Computed values

γ-CuCl, -0.75% (110) biaxial strain by GFN1-xTB (tight binding) -> E_strain 0.510 meV per atom, mean in-plane stress (negative in compression) -0.523 GPa
Ta3RuO8 (No. 65) by SCAN -> DOS within ~0.4 eV of E_F 0.142 states/eV per atom
Zn3As2 (No. 206), -1% (001) biaxial strain by DFT-PBE -> volume per atom 21.0 A^3/atom; vs expt.: unstrained Zn3As2 (Pn-3m): volume 19.61 Å³/atom (diffraction)
NbTa2P3 (No. 189) by SevenNet-l3i5 (machine-learned potential) -> volume per atom 16.0 A^3/atom
4H-Ge (No. 194) by GFN1-xTB (tight binding) -> volume per atom 24.4 A^3/atom; vs expt.: Ge (Fd-3m): volume 22.64 Å³/atom (298 K, diffraction)
Sn2CuAuNi4 (No. 38) by WC -> DOS within ~0.2 eV of E_F 0.593 states/eV per atom
ZrTi2Sr3O9 (No. 123) by DFT-PBE -> calculated minimum direct energy gap 2.094 eV
GaCr2AuO4 (No. 12), (001) in-plane biaxial strain of +2%, no out-of-plane cell relaxation by DFT-PBEsol (remark: not the ground state) -> magnetization M 0.70 μB/atom
InAuS3 (No. 15) by DFT (LDA) -> calculated energy gap 0.36 eV
CuCo (No. 59), in the unit cell of PtCu by RPBE -> magnetization M 0.87 μB/atom
cuprite Cu2O by DFT (LDA) -> electron effective mass 0.96 m_e; vs expt.: electron mass 0.96 m_e
2H-SiC (No. 186), (0001) in-plane biaxial strain of +1.5%, no out-of-plane cell relaxation by rSCAN -> calculated energy gap 2.81 eV; vs expt.: unstrained SiC (P63mc): band gap 3.33 eV (optical)
AlGa3N4 (No. 166), +1.5% (0001) biaxial strain by DFT-PBE -> lattice parameter a 3.030 Å, cell parameter along the c axis 29.16 Å, D_calc 6.279 g cm⁻³, mean nearest-neighbour (NN) spacing 2.121 Å, smallest first-neighbour distance of aluminum 2.090 Å, longest Al–neighbour distance in the first coordination sphere 2.090 Å
D023 Al3Hf by DFT-PBEsol -> formation enthalpy -0.41 eV per atom; vs expt.: formation enthalpy -148 kJ/mol (powder, 300 K, high-temperature direct drop calorimetry)
Pd3Pt5Si8 (No. 6) by PET-OMAD-S (machine-learned potential) -> bulk modulus B_0 175 GPa
MnFeGa4O8 (F-43m), -2.4% uniaxial strain along [110] by DFT-PBEsol (remark: not the ground state) -> volume per atom 10.5 A^3/atom
beta-Si3N4, P63 starting geometry by RPBE+D3 -> relative permittivity ε_r (electronic contribution, averaged over directions) 4.225; vs expt.: electronic permittivity 4
TaSTe (No. 216) by SevenNet-0 (machine-learned potential) -> lowest q = 0 optical phonon frequency ν_opt (minus sign if imaginary) 47.93 1/cm
Ga3As2Sb (No. 119) by DFT-r2SCAN -> bulk modulus B_0 65 GPa
Ti4Nb3Al9 (P4/mmm), -3% biaxial strain in the (001) plane, other dimensions held by DFT-PBEsol -> mean nearest-neighbour (NN) spacing 2.715 Å, smallest first-neighbour distance of titanium 2.715 Å, longest Ti–neighbour distance in the first coordination sphere 2.799 Å
smithsonite (ZnCO3) by MACE-MPA-0 (machine-learned potential) -> volume per atom 9.9 A^3/atom; vs expt.: volume 9.39 Å³/atom (diffraction)
pyrite-type RuS2 (Pa-3) by GLLB-SC -> electron effective mass 0.43 m_e
Cu3Co3FeNb (No. 115), uniaxially strained by -3.6% along [001] by DFT-PBEsol -> lattice parameter a 3.630 Å, cell parameter along the c axis 6.944 Å, D_calc 9.367 g cm⁻³, mean nearest-neighbour (NN) spacing 2.482 Å, smallest first-neighbour distance of niobium 2.555 Å, longest Nb–neighbour distance in the first coordination sphere 2.573 Å
TiSnBa2O6 (No. 225) by PBEsol0 -> calculated energy gap 4.85 eV
Zr2SnPbO6 (No. 123) by SevenNet-0 (machine-learned potential) -> bulk modulus B_0 161 GPa
NbSnS3Se (P3m1) by DFT (LDA) -> DOS within ~0.2 eV of E_F 0.367 states/eV per atom
Cd4SeTe3 (No. 8) by DFT-r2SCAN -> lattice parameter a 16.89 Å, unit-cell parameter b 4.566 Å, cell parameter along the c axis 7.889 Å, D_calc 5.625 g cm⁻³, mean nearest-neighbour (NN) spacing 2.753 Å, lattice angle β of the conventional cell 117.8 degrees
altaite (PbTe), (110) in-plane biaxial strain of -1.5%, no out-of-plane cell relaxation by rev-vdW-DF2 -> E_strain 4.947 meV per atom, mean in-plane stress (negative in compression) -1.517 GPa
ZrBaO2Se (No. 123) by DFT-r2SCAN -> lowest q = 0 optical phonon frequency ν_opt (minus sign if imaginary) -158.6 1/cm
Sc2BN3 (No. 164) by DFT-PBE (remark: doubtful: it includes the strain energy of another functional's geometry) -> formation enthalpy -0.72 eV per atom
BiSb3Se6, two-dimensional (2D) nanosheet, biaxial strain ε_∥ = +1.5% by HSE06@PBE -> calculated energy gap 0.89 eV
Zn3STe2 (P3m1) by DFT-PBEsol -> m_h* (harmonic average over directions) 0.185 m_e, VRH shear modulus G 25.56 GPa, polycrystalline Young's modulus (Hill) 66.55 GPa, c11 94.24 GPa, c12 37.52 GPa